Calculated properties

| Compound | Space group | System | measured | Functional | Remark | Result |
|---|---|---|---|---|---|---|
| Pb2SnSTe2 | #139 | - | - | GGA-PBEsol | doubtful: the gap is so narrow that the bands may be crossed or inverted | calculated minimum direct band gap 0.065 eV |
| C6H8N2O2 | #14 | ε_biax = -1% in the (010) plane | unstrained C6H8N2O2 (P21/c): volume = 9.13 Å³/atom (100 K, diffraction) | r2SCAN+D3(BJ) | - | volume per atom 8.3 Å³/atom |
| ZrSn3SSe7 | #156 | - | - | SevenNet-l3i5+D3(BJ) (machine-learned potential) | - | B0 30 GPa |
| foordite SnNb2O6 | - | - | band gap = 2.4 eV | HSE12 | - | calculated band gap 2.76 eV |
| MnIrO4 | #10 | ε_biax = -1% in the (100) plane | - | r2SCAN+rVV10 | doubtful | unit cell dimension a 4.679 Å; cell parameter along the b axis 2.966 Å; c lattice constant 5.095 Å; mass per unit volume 7.833 g cm⁻³; average distance from each atom to its closest neighbor 1.925 Å; minimum first-shell coordination distance d_min of Mn 1.901 Å |
| Y2Sn3Si2 | #12 | - | - | mBEEF | - | formation energy -0.39 eV/atom |
| MgMnCoPt | #111 | (100) plane strained biaxially by +2%, remaining dimensions unchanged | - | r²SCAN | - | DOS near EF (about ±0.4 eV) 0.646 states/eV per atom; spin polarisation in the vicinity of the Fermi level -41.86 %; largest atomic spin magnetic moment 3.819 μB; E_strained − E_unstrained 9.157 meV/atom; ⟨σ∥⟩ (tension positive) 4.862 GPa |
| NpS2 | #129 | - | - | AM05 | - | net magnetic moment μ 1.17 μB per atom |
| LiScTaCoCu2Al3 | #6 | - | - | GGA-PBEsol | - | DOS near EF (about ±0.2 eV) 0.710 states/eV per atom |
| Pd4Co4Si3Ge | I4mm | - | - | GGA-PBEsol | - | lowest zone-center optical phonon frequency (negative if imaginary) 71.15 cm-1 |
| Na4TeO5 | #79 | ε_biax = +1% in the (110) plane | - | SCAN | - | calculated band gap 2.26 eV |
| LiYTi2O6 | #146 | - | - | RPA@r2SCAN | - | formation energy -3.24 eV/atom |
| CsCdAs3O6 | #146 | - | - | DFT-LDA | - | electron effective mass m* 0.89 m₀ |
| SrMg2NiF8 | #10 | ↑↑ spin arrangement | - | GGA-PBEsol | - | net magnetic moment μ 0.17 μB per atom |
| ZrNi4Sb | #216 | ε_biax = +2.4% in the (001) plane | - | HSE03 | - | net magnetic moment μ 0.20 μB per atom |
| V2CrMn | #123 | - | - | r²SCAN | - | DOS near EF (about ±0.2 eV) 0.558 states/eV per atom; mean carrier speed at the Fermi energy 4.602 10⁵ m/s; G_VRH 106.9 GPa; VRH-averaged elastic modulus E 280.5 GPa; elastic constant C11 385.4 GPa; elastic constant C12 230.1 GPa |
| TiMnCo4 | #216 | ε_biax = +1.5% in the (001) plane | - | GGA-PBEsol | - | net magnetic moment μ 1.34 μB per atom |
| AuAgPd2In2 | #156 | - | - | OFR2 | doubtful: it includes the strain energy of another functional's geometry | formation energy -0.32 eV/atom |
| Ga6AlPSb6 | #44 | (001) plane strained biaxially by -3%, remaining dimensions unchanged | - | HSE | - | calculated minimum direct band gap 1.133 eV; hole effective mass (harmonic mean over directions) 0.187 m₀; E_strained − E_unstrained 22.24 meV/atom; ⟨σ∥⟩ (tension positive) -4.611 GPa |
| Mo2RhNi8 | #12 | - | - | GGA-PBEsol | - | DOS near EF (about ±0.4 eV) 1.057 states/eV per atom |
| Hg4SSe2Te | #10 | - | - | PET-OMAD-S (machine-learned potential) | - | formation energy -0.07 eV/atom |
| AgGaOS | P21/c | - | - | GW (G0W0@r2SCAN) | - | calculated minimum direct band gap 2.059 eV; median energy of optical transitions 7.083 eV |
| BaPbAsCl | Pmm2 | on the lattice of BaPbPCl | - | rVV10 | doubtful | mean carrier speed at the Fermi energy 4.000 10⁵ m/s |
| MnGa2 | P4/mmm | - | - | r2SCAN+SOC | - | net magnetic moment μ 0.71 μB per atom |